Computed values

[r²SCAN+U] LiMgNiScO4 (P4/mmm): calculated bandgap energy = 3.4 eV
[HSE] Mg4In4SiTe12 (P3): calculated bandgap energy = 1.0 eV
[HSE] Cs2PbZnO4 (Pc, #7): calculated bandgap energy = 2.5 eV
[r²SCAN] LiB6N4 (P-3m1, #164): calculated bandgap energy = 0.3 eV
[HSE] GaVO4 (P-1): calculated bandgap energy = 4.8 eV
[r²SCAN] PaIrSi (F-43m, #216): calculated bandgap energy = 0.1 eV
[r²SCAN] Ru10Ir17 (F-43m, #216): calculated bandgap energy = 0.0 eV
[HSE] Ca9Lu2O12 (C2/m, #12): calculated bandgap energy = 5.2 eV
[HSE] PdHfS2 (P3m1): calculated bandgap energy = 1.4 eV
[HSE] CsBa2Ta3O10 (P4/mmm, #123): calculated bandgap energy = 3.4 eV
[r²SCAN+rVV10] Ca4Bi4UO13 (P4/m, #83): calculated bandgap energy = 1.6 eV
[HSE] CsZr2(AsO4)3 (P2_13, #198): calculated bandgap energy = 6.5 eV
[evGW0] TlInP2 (I-42d): calculated bandgap energy = 0.3 eV
[HSE] KAg2SbS4 (I-42m, #121): calculated bandgap energy = 1.3 eV
[HSE] CdB2O4 (Pccn, #56): calculated bandgap energy = 5.3 eV
[optB86b-vdW] RbLiO (P4/nmm, #129): calculated bandgap energy = 2.0 eV
[r²SCAN+rVV10] TeSe4 (Cc, #9): calculated bandgap energy = 0.8 eV; vs measured: TeSe4 (amorphous): optical gap = 1.48 eV (film, 298 K, Tauc plot)
[r²SCAN+rVV10] InSb2Se (P-1): calculated bandgap energy = 0.6 eV
[r²SCAN+rVV10] Cu2NiGe (Pmmn, #59): calculated bandgap energy = 0.0 eV
[HSE] scheelite-type PuGeO4: calculated bandgap energy = 3.3 eV
[r²SCAN+U+rVV10] CuTaO3 (R-3, #148): calculated bandgap energy = 2.4 eV; vs measured: CuTaO3 (R-3c): band gap = 2.23 eV (powder, diffuse reflectance)
[HSE] Ca3SiO (I4_1/a, #88): calculated bandgap energy = 0.3 eV; vs measured: Ca3SiO (Pnma): band gap = 0.87 eV (powder, diffuse reflectance)
[HSE] GaAl3N4 (P3m1, #156): calculated bandgap energy = 4.7 eV; vs measured: Al0.75Ga0.25N (alloy, wurtzite, P63mc): band gap = 5.25 eV (film, 300 K, deep-UV photoluminescence)
[HSE] Ge4TeSe3 (R3m, #160): calculated bandgap energy = 0.4 eV
[r²SCAN] RbSc3Hf2N6 (P6_3/mmc, #194): calculated bandgap energy = 1.1 eV
[GGA-PBEsol] Y5Si3 (I4/mcm): calculated bandgap energy = 0.0 eV; vs measured: Y5Si3 (P63/mcm): band gap = 0 eV (a metal, no gap)
[HSE] MnU4N8 (P4/mmm, #123): calculated bandgap energy = 0.4 eV
[HSE] CaCdBe(SO4)F4 (I-4m2, #119): calculated bandgap energy = 6.6 eV
[HSE] Ir2Si3 (P-3m1, #164): calculated bandgap energy = 0.0 eV
[r²SCAN] Zn4Ta2O9 (C2/c, #15): calculated bandgap energy = 3.9 eV
[HSEsol] Mg8Zn3GaSe12 (Cm, #8): calculated bandgap energy = 1.2 eV
[G0W0 with spin-orbit coupling] Ba2SnS4 (P2_1/c, #14): calculated bandgap energy = 3.6 eV